First-principles data

| Formula | Symmetry | System | Functional | Remark | Result | expt. |
|---|---|---|---|---|---|---|
| clean TiN (100) facet | - | reaction MoF6 → MoF6* (between the inhibitors) at a full inhibitor layer of aniline (bound by aniline → C6H6N* + ½ H2; 4.5 per nm²), lateral cell area: 1.78 nm² | optB88-vdW//r²SCAN+rVV10 | not checked against measurements; the adsorbed precursor is ionized, so this holds only at about one per cell; the top may be a constrained point on the way into the layer | surface reaction barrier starting from the adsorbed state 1.50 eV | - |
| rock-salt LuTe | Fm-3m | - | r2SCAN meta-GGA | without dispersion, so weakly bound layers or chains may lie too far apart; the lattice has imaginary phonons at 295 K in one or more functionals | lattice parameter a 6.020 angstrom | a = 5.961 Å (diffraction) |
| the aqueous cleavage of the Si-N bond of Si(NH2)2F-NHSiH3 (a cluster model of silicon nitride) by water | - | 3 further explicit waters, in pure water, associative path | LC-ωPBE-D3(BJ)/SMD//B3LYP-D4 | this method missed its lab check; in ωB97M-V/SMD it lies below a neighboring minimum, so is no barrier from that side | G<sub>rel</sub> of the 4th TS (H transfer, 25 °C, zero at separated reactants) 17.6 kJ/mol | - |
| 2H-WS2 | P63/mmc | K on W's site | DD-RSH-CAM | not converged with the cell's size; a lower state may be missing | E(−1/−2) - E<sub>VBM</sub> 0.82 eV; E<sub>CBM</sub> - E(−1/−2) 0.80 eV | - |
| ZnO (zinc monoxide) | - | Ni-on-Zn substitution (Ni<sub>Zn</sub>), charge +1, spin 3/2, about C3v symmetry, nucleus: Zn with 4 O at 1.95 to 2.03 Å, 3.25 Å from the atom with the most spin, mean of 6 alike | r²SCAN on HSE06 geometries | - | zinc-67 nuclear quadrupole coupling constant (NQCC) 11.1 MHz; net unpaired spin inside the atomic Voronoi polyhedron 0.007 electrons | - |
| clean (100)-oriented MgO surface | - | C atom (bonded to 3 H and Ga; one of 3 alike) of intact adsorbed GaMe3, adsorbed at an areal density of 0.71/nm² | PBEsol ΔSCF on r²SCAN+rVV10 geometries | its lab check passed, but had no case like this | carbon 1s ionisation energy referred to the adsorbate-free surface's vacuum level after calibration against a single measured line 288.16 eV | - |
| cubic Cu (copper) | #225 | W impurity on the (111) surface, unreconstructed (557) slab with close-packed, square-faceted steps and 12.4 Å terraces, W incorporated into the step edge on Cu lattice sites at 7.6 Å intervals | GGA-PBEsol | converged only to about 0.04 eV | work-function shift Δφ with respect to the clean surface 0.08 eV | - |
| perovskite SrTiO3 with 6 Hf for Ti in 8 formula units | - | one quasi-random cell, stress-free, space group P21, pseudocubic axes a ≤ b ≤ c | PBEsol on r²SCAN+rVV10 geometries | this method missed its lab check | ε<sub>∞</sub> along a 4.79; high-frequency dielectric constant along b 4.80; high-frequency dielectric constant along c 4.66 | - |
| bare Ru(0001) | - | reaction RuO4 → RuO3* + O* at a full inhibitor layer of methanethiol (bound by MeSH → CH3S* + ½ H2; 6.3 per nm²), 1.57 nm² cell | r²SCAN+rVV10 | an unconfirmed saddle; other bonds change too; the inhibitors move aside, over an unknown barrier | QTAIM charge of the reacting O atom at the transition state -0.90 e | - |
| monoclinic Al<sub>8</sub>Mo<sub>3</sub> | #12 | V_Al–V_Mo complex, beta = 101° | RPBE | not checked against measurements; uses lower magnetic states in which it wasn't relaxed | binding energy (positive = bound) for Al vacancy and Mo vacancy 0.69 eV | - |
| gas-phase reaction SiCl3(acac) → SiCl2(acac) + Cl | - | acac: acetylacetonato | r²SCAN-D4//PBE0-D3(BJ) | - | BDE at 298 K 275.7 kJ/mol | - |
| amorphous Si<sub>3</sub>N<sub>4</sub> surface with 4.3 NH<sub>2</sub> nm⁻² and 4.3 NH nm⁻² | - | reaction Mo(CO)6 → MoC6O6(NH2)* (in which the surface's Si-N bond parts, with what it took from the surface in brackets), lateral cell area: 1.16 nm² | r²SCAN+rVV10 | not checked against measurements; its edge-sharing tetrahedra may be unusually reactive; one patch of a glass that a learned potential made; the slab has a lower form | ΔE, separated reactants → adsorbed products, annealed surface -0.60 eV | - |
| gaseous HfF4(PH3) | - | name: tetrafluoro(phosphine)hafnium | binary-encounter-Bethe (BEB) theory on Hartree-Fock orbitals with an ωB97M-V threshold | not checked against measurements; Hartree-Fock's electronic state may differ from DFT's | total electron impact ionisation cross-section at 12 eV 0.0314 Å²; total electron impact ionisation cross-section at 15 eV 0.355 Å²; total electron impact ionisation cross-section at 20 eV 1.85 Å²; total electron impact ionisation cross-section at 30 eV 5.38 Å²; total electron impact ionisation cross-section at 50 eV 8.86 Å²; total electron impact ionisation cross-section at 70 eV 10.2 Å² | - |
| Ti-alloyed polar Pca2₁ Hf<sub>0.5</sub>Zr<sub>0.5</sub>O<sub>2</sub> with Ti on 12.5% of cation sites | - | (001) film, in-plane biaxial strain 0%, a single quasi-random Hf<sub>14</sub>Zr<sub>14</sub>Ti<sub>4</sub>O<sub>64</sub> configuration | r²SCAN+rVV10 | - | ECN(Ti) 6.0; average length of bonds to Ti 2.010 angstrom; ECN(Hf) 6.7; average length of bonds to Hf 2.126 angstrom; ECN(Zr) 6.7; average length of bonds to Zr 2.140 angstrom | - |
| AlH<sub>2</sub>(N(CH<sub>3</sub>)<sub>2</sub>) on Al<sub>3</sub>Ta(110) terminated by aluminum | - | - | r²SCAN+rVV10//rev-vdW-DF2 | the same calculation in rev-vdW-DF2 missed its lab check | adsorption energy E<sub>ads</sub> (negative = bound) -2.74 eV; E<sub>f</sub> (vs. Al(s), CH<sub>4</sub>(g), NH<sub>3</sub>(g), H<sub>2</sub>(g)) 0.01 eV | - |
| amorphous InGaZnO_x (In/Ga/Zn molar ratio 1/3/6) | - | Zn atom (neighbours O at 1.88, 1.92, 2.00 and 2.00 Å; nearest metal Ga at 2.81 Å; 4.59 Å from the defect) at an O vacancy (charge +1; the missing O was bonded to 2 Ga and 1 Zn; nearest metals Ga at 1.6 Å, Ga at 1.8 Å, Zn at 2.5 Å, Ga at 3.4 Å and Zn at 3.5 Å) | HSE06 on r²SCAN geometries | a learned potential made the glass; this form is never the stable one in HSE06 | N<sub>s</sub>↑ − N<sub>s</sub>↓ in the atom's PAW sphere 0.001 electrons; p-orbital spin population in the atom's PAW sphere 0.002 electrons; d contribution to the atomic spin moment inside the PAW sphere 0.002 electrons | - |